When cubic MgZnGa [F-43m, No. 216] is calculated with HSE (remark: without LO-TO splitting), the top zone-centre optical mode is 230 cm-1.
We ran HSE on hexagonal Ti2Pb [P63/mmc, No. 194] (remark: without LO-TO splitting) and found that its top zone-centre optical mode is 270 cm-1.
When orthorhombic In3Ga2P3As2 [Imm2, No. 44] (+2% biaxial strain parallel to (001), zero out-of-plane strain) is calculated with r²SCAN (remark: without LO-TO splitting), the top zone-centre optical mode is 329 cm-1.
When chalcopyrite CdSnP2 [I-42d, No. 122] ([110]–[001] shear strain: +1.5%) is calculated with MACE-MPA-0 (machine-learned potential) (remark: without LO-TO splitting), the top zone-centre optical mode is 314 cm-1.
We ran GGA-PBEsol on cubic Ti3InN [Pm-3m, No. 221] (remark: without LO-TO splitting) and found that its top zone-centre optical mode is 603 cm-1.
When cubic Be4S3O [P-43m, No. 215] (constrained to the Be4Se3O lattice) is calculated with r²SCAN (remark: without LO-TO splitting), the top zone-centre optical mode is 639 cm-1.
We ran MACE-MPA-0 (machine-learned potential) on MoNi3 [I4/mmm] (on the lattice of MoPt3) (remark: without LO-TO splitting) and found that its top zone-centre optical mode is 132 cm-1.
When rhombohedral Au3NbSe3Te [R3m, No. 160] is calculated with r²SCAN (remark: without LO-TO splitting), the top zone-centre optical mode is 272 cm-1.
We ran GGA-PBEsol on trigonal GeS2 [P3121, No. 152] (biaxial ε∥ = -0.75%, (0001) plane) (remark: without LO-TO splitting) and found that its top zone-centre optical mode is 396 cm-1.
We ran PET-OMat-S (machine-learned potential) on tetragonal Ti3MoNi2 [P4/mmm, No. 123] (remark: without LO-TO splitting) and found that its top zone-centre optical mode is 287 cm-1.
When hexagonal LaIr3Rh2 [P6/mmm, No. 191] is calculated with PET-OMat-S (machine-learned potential) (remark: without LO-TO splitting), the top zone-centre optical mode is 211 cm-1.
When tetragonal Ru2Al3 [I4/mmm, No. 139] (biaxial ε∥ = -1.5%, (110) plane) is calculated with HSE (remark: without LO-TO splitting), the top zone-centre optical mode is 439 cm-1.
We ran r²SCAN on zincblende CdS (remark: without LO-TO splitting) and found that its top zone-centre optical mode is 228 cm-1. Measurements on CdS (F-43m) find a highest zone-centre phonon of 246 cm⁻¹ (film, 4.1 nm, 100 K, in situ resonant Raman).
When ZnGa2GeN4 [Pmm2] is calculated with GGA-PBEsol (remark: without LO-TO splitting), the top zone-centre optical mode is 748 cm-1.
We ran r²SCAN on rhombohedral Rb3YCl6 [R-3, No. 148] (remark: without LO-TO splitting) and found that its top zone-centre optical mode is 265 cm-1.
We ran vdW-DF-cx on cubic Cs2NaTlF6 [Fm-3m, No. 225] (remark: without LO-TO splitting) and found that its top zone-centre optical mode is 456 cm-1.